DFT results

KLaRu₂O₆ in P4/mmm, No. 123 was studied in LAK (remark: doubtful: the run may have ended in a false, metastable or unconverged electronic or spin state), where its net magnetic moment μ equals 0.0 Bohr magnetons per atom. Within vdW-DF-cx, rutile vanadium dioxide (uniaxial strain ε = -2.4% along [110]) is found to have a net magnetic moment μ of 0.3 Bohr magnetons per atom. Mn₄CuAl₅ in P4/mmm, No. 123 was studied in LDA, where its net magnetic moment μ equals 0.8 Bohr magnetons per atom. Ba₃MnSb₂O₆ in P3̄m1, No. 164 (under 6 GPa pressure) was studied in HLE17, where its net magnetic moment μ equals 0.4 Bohr magnetons per atom. Within PBEsol+SOC, VRuCoAg in Pmmm, No. 47 (remark: doubtful) is found to have a net magnetic moment μ of 0.2 Bohr magnetons per atom. NpPd₃ in P6₃/mmc, No. 194 was studied in optPBE-vdW, where its net magnetic moment μ equals 0.8 Bohr magnetons per atom. Experimentally, Co0.75Mn0.25 (alloy, Fm-3m) has a saturation moment per atom of 0.5 μB (magnetisation). Within optB88-vdW, MnCo₃ in R3̄m, No. 166 is found to have a net magnetic moment μ of 1.6 Bohr magnetons per atom. BaRhSO₆ in P312, No. 149 (sheared by +0.75% between the [0001] and [112̄0] axes) was studied in AM05, where its net magnetic moment μ equals 0.0 Bohr magnetons per atom. Within PBEsol, ZrCo₆Pt₄Si₂ in P6̄m2, No. 187 is found to have a net magnetic moment μ of 0.6 Bohr magnetons per atom. Within r2SCAN+SOC, Nb₂CrB₆ in P6/mmm, No. 191 is found to have a net magnetic moment μ of 0.2 Bohr magnetons per atom. Within PBEsol, PuRu in Pm3̄m, No. 221 (+2.4% axial strain along [110] at fixed cross-section) (remark: doubtful) is found to have a net magnetic moment μ of 2.2 Bohr magnetons per atom. Within HSE12, KFeO₃ in R3̄, No. 148 is found to have a net magnetic moment μ of 0.0 Bohr magnetons per atom. Y2Co4In3 in P-3m1 was studied in r2SCAN, where its net magnetic moment μ equals 0.5 Bohr magnetons per atom. Within PBEsol, Mn5FeAu2N2 in I4/mmm is found to have a net magnetic moment μ of 1.8 Bohr magnetons per atom. Experimentally, unstrained CrCl3 (rhombohedral low-temperature phase, R-3) has a saturation moment per atom of 0.75 μB (in a saturating field, 2 K, magnetization). Within BEEF-vdW, chromium trichloride in Pm3̄m, No. 221 (lattice parameters set to MoCl₃ values) is found to have a net magnetic moment μ of 0.8 Bohr magnetons per atom. CsCrSO6 in P312 (on the lattice of CsMoSO6) was studied in LDA, where its net magnetic moment μ equals 0.1 Bohr magnetons per atom.